Computed values

At the MACE-MPA-0 (a learned potential that was trained on PBE), at its own relaxed structure and not DFT's level, MnP-type PdGe (Pnma) shows a cell volume per atom of 16.5 Å³/atom. Measurements on PdGe (Pnma) find a volume of 15.75 Å³/atom (diffraction).
At the vdW-DF-cx level, C14 ScFe2 shows a Sc spin magnetic moment ms of 0.32 μB and a Fe spin magnetic moment ms of 1.55 μB.
At the r2SCAN0 level, K2PdSe10 (Pbam) (on the r2SCAN+rVV10 structure) shows a computed smallest valence-to-conduction band separation at the same k-point of 2.42 eV.
According to rVV10, BiMnO3 (C2/c) has a cell volume per atom of 12.5 Å³/atom.
According to DFT-PBE, magnetite (Fe3O4) (Fd-3m) has a net spin moment of 0.57 μ_B/atom. Measurements on it find a saturation moment per atom of 0.586 μB (magnetite, 0 K).
According to SCAN, NbMn2 Laves phase has an a-axis lattice constant of 4.998 angstrom and a c-axis lattice parameter of 8.008 angstrom. As measured, NbMn2 (P63/mmc) has a = 4.872, c = 7.975 Å (C14).
According to DFT-PBEsol, orthorhombic TbMnO3 has a cell volume per atom of 11.1 Å³/atom. Measurements on it find a volume of 11.43 Å³/atom (diffraction).
According to BEEF-vdW, CuFeSe2 (P-42m) has a cell volume per atom of 22.3 Å³/atom. Experimentally, CuFeSe2 (P-42c) has a volume of 21.12 Å³/atom (diffraction).
According to DFT-PBE, HgF2 (Fm-3m) has a cell volume per atom of 15.0 Å³/atom. When it is measured, the volume is 14.17 Å³/atom (diffraction).
According to optB86b-vdW, 1T-CrTe2 (P-3m1) has a cell volume per atom of 25.3 Å³/atom.
According to RPBE, perovskite KNiF3 (Pm-3m) has a computed bandgap of 1.61 eV. When KNiF3 (Pm-3m) is measured, the band gap is 6.2 eV (cubic perovskite, approximate value).
At the HSE06+D3, Reuss's bound, as under hydrostatic pressure level, monoclinic NaNiO2 shows a bulk modulus B of 138 GPa. In experiments on it, the bulk modulus is 119.6 GPa (monoclinic Jahn-Teller distorted layered, 290 K, high-pressure neutron powder diffraction).